Calculated properties

Formula	Space group	System	Method	Remark	Result	experiment
Ge3Cl8	P2_1/c	-	rev-vdW-DF2	-	shortest distance from Ge to its first shell of neighbours 2.275 Å; longest distance from Ge to its first shell of neighbours 2.487 Å	-
LaLuSc2O6	R3	-	PW91	doubtful	hole mass (harmonic mean over directions) 2.284 m_e	-
Hg2F	P-3m1	-	rVV10	-	density of states within about 0.2 eV of the Fermi level 0.249 states/eV per atom; mean Fermi velocity 10.16 10⁵ m/s	-
NaSnN	P6_3mc	-1% axial strain in the [0001] direction	revPBE	-	volume 18.2 Å³/atom	unstrained NaSnN (P63mc): volume = 17.44 Å³/atom (220 K, diffraction)
GaBNAs	Pmm2	-	GGA-PBEsol	-	formation energy -0.12 eV/atom	-
RbCuTiN2	P-4m2	-	MACE-MPA-0 (machine-learned potential)	-	elastic constant C11 139.7 GPa; elastic constant C12 68.27 GPa; elastic constant C13 24.45 GPa; elastic constant C33 92.18 GPa; elastic constant C44 -12.11 GPa	-
GaAlO3	R3m	-	PBE+D3(BJ)	-	lattice constant a 3.018 Å; lattice constant c 19.73 Å; density 4.631 g/cm³; mean distance to the nearest neighbour 1.858 Å; shortest distance from Ga to its first shell of neighbours 1.838 Å; longest distance from Ga to its first shell of neighbours 1.840 Å	-
CoTiO2Br2	-	sheet	GGA-PBEsol	-	magnetic moment 0.50 μB/atom	-
Sn2SSe	Pmn21	-1% biaxial strain in the (010) plane	rev-vdW-DF2	-	theoretical band gap 0.50 eV	-
TaW2MoS8	Pmm2	applied [100]–[001] shear of +4.5%	PBE+D3(BJ)	-	density of states within about 0.4 eV of the Fermi level 0.220 states/eV per atom; energy relative to the unstrained cell 9.749 meV/atom; shear stress 3.960 GPa	-
Sc3InN4	C2/m	-	GGA-PBE	-	lowest optical phonon at the zone centre (negative if imaginary) 128.8 cm⁻¹; mean electronic relative permittivity 9.673; long-wavelength refractive index (mean over directions) 3.110	-
LiH2N	P4_2/ncm	-	PBE+D3(BJ)	-	volume 7.0 Å³/atom	LiH2N (I-4): volume = 8.13 Å³/atom (diffraction)
HfSnS4	P-3m1	+1% uniaxial strain along [11-20]	PBE+D3(BJ)	-	lattice constant a 3.640 Å; lattice constant c 11.57 Å; density 5.291 g/cm³; mean distance to the nearest neighbour 2.557 Å; shortest distance from S to its first shell of neighbours 2.545 Å; longest distance from S to its first shell of neighbours 2.582 Å	-
MoSSe	P-6m2	-	LDA	without LO-TO splitting	highest zone-center phonon 464 cm-1	MoSSe (Janus 2H-type monolayer, P3m1): highest zone-centre phonon = 444 cm⁻¹ (monolayer, 10 K, Raman)
tetragonal PbTiO3	-	-	GW (G₀W₀@LDA)	-	theoretical smallest direct gap 4.045 eV	-
PdCoNi2	F-43m	-	PET-OMat-S (machine-learned potential)	-	lowest optical phonon at the zone centre (negative if imaginary) 152.6 cm⁻¹	-